DFT results

compound	space group	case	theory	remark	result	measured
orthorhombic Ir4ZnSn7	Immm	dopants close together	r2SCAN+SOC	-	near-Fermi-level density of states (DOS, window half-width ≈ 0.4 eV) 0.483 states/eV per atom	-
orthorhombic ZrMoGe	Pnma	(1 0 0) face, 10.5 Å slab	r2SCAN	-	mean NN distance 2.617 Å; film thickness (nucleus to nucleus) 9.354 Å; closest atom–atom distance 2.472 Å	-
AgAu3In	C2/c	-	r2SCAN-L	-	near-Fermi-level density of states (DOS, window half-width ≈ 0.4 eV) 0.284 states/eV per atom	-
cubic NbWMn4	F-43m	substitutional Mo on the W site (Mo_W), 1 in every 4 substituted	PBEsol	doubtful	M_tot per cell 1.265 μB	-
monoclinic Hf2S3Se	Pm	2D slab, N = 2 layers	r2SCAN+D3(BJ)	-	IP 6.3 eV	-
orthorhombic TiCo2NiSi2	Pmn21	-	PBEsol	-	wavenumber of the lowest-lying optical phonon at the Brillouin zone centre (negative if imaginary) 86.05 1/cm	-
La3Ga5SnO14	P321	-	HSE06	-	volume per atom 13 Å³/atom	volume = 13.19 Å³/atom (diffraction)
monoclinic LiSc2RuO6	P21/c	-	M06-SX	not the ground state	calculated maximum bandgap in the neighbourhood of the Fermi energy 2.617 eV; calculated E_LUMO − E_HOMO 2.617 eV; largest local magnetic moment (spin contribution) 2.227 μB	-
trigonal NbFe3Ga2	P-3m1	(10-10) face, 7.1 Å slab	HSE06	-	calculated energy gap 0.0 eV	-
rhombohedral Sr2CuSi	R3m	substitutional Ca on the Sr site (Ca_Sr) (site 2 of 2), 1 in every 26 substituted	PBEsol	-	substitutional energy -0.1 eV	-
tetragonal LiCuAl2Se4	I-4	-	r2SCAN	-	cell parameter a 5.694 Å; unit-cell parameter c 10.98 Å	-
Pt3Pd2Zn4	P-3m1	neutral Pd vacancy, 36-atom cell	HSE03	-	near-Fermi-level density of states (DOS, window half-width ≈ 0.4 eV) 0.248 states/eV per atom	-
monoclinic Y2MnSi2	C2/m	neutral Si vacancy (V_Si) (next to 3 Mn, 1 Si and 5 Y), 30-site supercell, all Δμ = 0 relative to the elemental phases	PBEsol	-	E_f 3.7 eV	-
monoclinic CuInSeS	Cc	-	PET-OMat-S (machine-learned potential)	-	transverse acoustic velocity v_T in polycrystalline form 2.110 km s⁻¹; Debye temperature (elastic) 245.9 K	-
trigonal BaSr	P-3m1	(10-10) face, 7.4 Å slab	HSE06	doubtful: it includes the strain energy of another functional's geometry	surface formation energy 0.3 J m-2	-
tetragonal Mg8LaZn4	I4/mmm	substitutional In on the Zn site (In_Zn) (site 1 of 2), 1 in every 16 substituted	r2SCAN	-	substitutional energy -0.2 eV	-
ilmenite-type CaSnO3	-	substitutional Mn on the Sn site (Mn_Sn), 1 in every 6 substituted	r2SCAN	-	M_tot per cell 3 μB; largest local magnetic moment (spin contribution) 2.718 μB	-
Cr2B	-	slab model of the (010) surface, approximately 7 Å thick, with Mo on the outermost Cr sites	r2SCAN	doubtful	net spin moment 0.3 μB per atom	-
tetragonal WZnAl2	I4/mmm	substitutional Ga on the Al site (Ga_Al), 1 in every 18 substituted	optPBE-vdW	-	near-Fermi-level density of states (DOS, window half-width ≈ 0.4 eV) 0.109 states/eV per atom	-
tetragonal CsKH2Br4	I422	-	HSE06	-	ΔE_f -1.1 eV/atom	-
Hf5Ge4	P63/mcm	neutral Ge vacancy (8-fold site), 36-atom cell, Ge-rich	MACE-MPA-0 (machine-learned potential)	-	E_f 0.7 eV	-
beta-TaNO	P21/c	(100) surface, 9.8 Å film	HSEsol	-	calculated direct gap E_g,dir 2.659 eV	bulk TaNO (P21/c): smallest direct gap = 2.67 eV (powder, optical)
trigonal Ga2BP3	P3m1	neutral B vacancy (V_B) (site 1 of 2), 48-site supercell, all Δμ = 0 relative to the elemental phases	PBEsol	doubtful	E_f 1.5 eV	-
hexagonal ScNbN2	P63/mmc	(11-20) face, 6.1 Å slab	r2SCAN	-	mean NN distance 2.070 Å; film thickness (nucleus to nucleus) 4.571 Å; closest atom–atom distance 1.952 Å	-
trigonal Al3BN2P2	P3m1	(11-20) face, 8.2 Å slab	HSE12s	-	calculated direct gap E_g,dir 1.943 eV	-
tetragonal Fe4Pt3Pd	P4/mmm	neutral Pd vacancy (V_Pd), 32-site supercell, all Δμ = 0 relative to the elemental phases	r2SCAN	doubtful: it includes the strain energy of another functional's geometry	E_f 1.8 eV	-
monoclinic Li3AgCu2P2S8	C2	-	SCAN	doubtful: it includes the strain energy of another functional's geometry	formation energy referenced to the Aem2 phases of Ag2CuPS4 and Li2CuPS4 0.785 meV per atom	-
tetragonal Li2MgCdBi2	P-4m2	substitutional Ag on the Mg site (Ag_Mg), 1 in every 4 substituted	LDA	doubtful	M_tot per cell 0.011 μB; largest local magnetic moment (spin contribution) 0.002 μB	-
MgPb3Sn2S6	P3m1	Se substituting for S (site 6 of 6), 1 in 18	r2SCAN	doubtful: the cells may differ in a second way, such as a distortion that only some of them made, so their differences needn't come from the stated change	substitutional energy 0.0 eV	-
hexagonal Ca3RhIn3Ge2	P-62m	(10-10) face, 6.3 Å slab	r2SCAN	-	mean NN distance 2.897 Å; film thickness (nucleus to nucleus) 5.174 Å; closest atom–atom distance 2.830 Å	-
hexagonal V3Se4	P63/m	(0001) face, 6.6 Å slab	vdW-DF3-opt1	doubtful: it includes the strain energy of another functional's geometry	surface formation energy 1.0 J m-2	-
orthorhombic Ni6AgIn4Bi	Imm2	substitutional Co on the Ni site (Co_Ni) (site 1 of 2), 1 in every 18 substituted	r2SCAN	-	near-Fermi-level density of states (DOS, window half-width ≈ 0.4 eV) 0.544 states/eV per atom	-